formula & symmetry & functional & result & observed \\
\hline
Ag$_{2}$Mo$_{3}$Te$_{3}$O$_{16}$ & C2 & HSE06 & theoretical minimum direct energy gap 3.40 eV; theoretical SOC-corrected band gap 3.24 eV; theoretical direct gap E$_{g}$,dir with spin-orbit coupling included 3.33 eV & band gap 2.85 eV, band gap 2.85 eV \\
La$_{2}$NiSe & Cmcm & r2SCAN+rVV10 & CIE 1976 lightness 73; redness (a*) 0.00; CIELAB b* 6; C*$_{ab}$ 6 & - \\
CsAg2YBr6 & R3 & r2SCAN+rVV10 & VBM-referenced center of mass of the occupied Br 4p partial DOS -2.50 eV & - \\
MnPd$_{5}$In$_{4}$ & P4/mmm & r2SCAN & G-modulus 34.6 GPa; elastic modulus 95.6 GPa; Poisson ratio 0.38; density ρ 10.2 g cm⁻³; bulk modulus B 134 GPa; elastic anisotropy (universal index) 3.3 & - \\
Mg$_{4}$Pd$_{5}$Sn & P4/mmm & r2SCAN & mean net atomic charge of Mg from Bader analysis 1.58 e; mean net atomic charge of Pd from Bader analysis -1.37 e; mean net atomic charge of Sn from Bader analysis 0.50 e & - \\
Ti$_{4}$V$_{2}$Al$_{3}$N$_{3}$ & C2/c & r2SCAN & 3d-projected local density of states at the Fermi level per eV per titanium atom 0.56; 3d-projected local density of states at the Fermi level per eV per vanadium atom 0.90; 3p-projected local density of states at the Fermi level per eV per aluminum atom 0.090; 2p-projected local density of states at the Fermi level per eV per nitrogen atom 0.053 & - \\
Ca$_{2}$HgO$_{2}$Cl$_{2}$ & C2/m & r2SCAN shifted to the HSE06 gap & long-wavelength refractive index 1.81; ε$_{∞}$ 3.29; index of refraction n for 589 nm light 1.84; zero-frequency electronic birefringence Δn(0) 0.107; double refraction for 589 nm light 0.118; Abbe's number 37 & - \\
Sr$_{2}$Co(SeO$_{3}$)$_{2}$Cl$_{2}$ & P2$_{1}$/c & r2SCAN+U & first-neighbor distance r(Se–O) 1.67 Å; first-neighbor distance r(Co–O) 2.09 Å; first-neighbor distance r(Co–Cl) 2.50 Å; first-neighbor distance r(Sr–O) 2.51 Å & - \\
V$_{2}$AlSb$_{3}$ & P$\bar{4}$m2 & r2SCAN & DOS-weighted average of E − E$_{F}$ over occupied Sb 5p states -3.78 eV & - \\
TiVPtZn & F$\bar{4}$3m & r2SCAN & interband contribution to ε$_{2}$ at 3 eV 22; interband contribution to ε$_{2}$ at 5 eV 10 & - \\
CsTiSe$_{2}$ & C2/c & r2SCAN+rVV10 & formation energy relative to the convex hull 12 meV per atom; cohesive energy per atom 4.24 eV/atom; density ρ 4.09 g cm⁻³ & - \\
Ti$_{2}$GaAl$_{6}$ & C2/m & r2SCAN & optical reflectivity R at 450 nm 59 %; optical reflectivity R at 550 nm 60 %; optical reflectivity R at 633 nm 61 %; optical reflectivity R at 650 nm 61 % & - \\